PET-OMat-S (machine-learned potential) gives orthorhombic ordered Cd$_{0.2}$Hg$_{0.8}$S$_{0.2}$Te$_{0.8}$ in No. 44 a V/N of 34.6 Å^3/atom. DFT-LDA predicts that tetragonal intermetallic Y$_3$Ir$_2$Pd in No. 123 has a V/N of 19.4 Å^3/atom. AM05 gives monoclinic CaTeO$_4$ in No. 13 a V/N of 13.3 Å^3/atom. When CaTeO4 (Pna21) is measured, the volume is 16.87 Å³/atom (293 K, diffraction). DFT (r2SCAN) predicts that zinc-blende GaN in F-43m (-1.2% biaxial strain in the (110) plane) has a V/N of 11.2 Å^3/atom. In the lab, unstrained GaN (P63mc) shows a volume of 11.52 Å³/atom (diffraction). DFT (r2SCAN) gives monoclinic La$_3$SbBiAs in No. 15 (at 2 GPa) a V/N of 32.9 Å^3/atom. SOGGA gives rhombohedral Ga$_5$N$_2$As$_3$ in No. 160 (at 12 GPa) a V/N of 15.9 Å^3/atom. HSE12s predicts that tetragonal intermetallic YZrPb in No. 129 has a V/N of 26.8 Å^3/atom. hybrid DFT (HSE06) gives orthorhombic intermetallic Ta$_2$IrCo$_5$ in No. 38 a V/N of 12.2 Å^3/atom.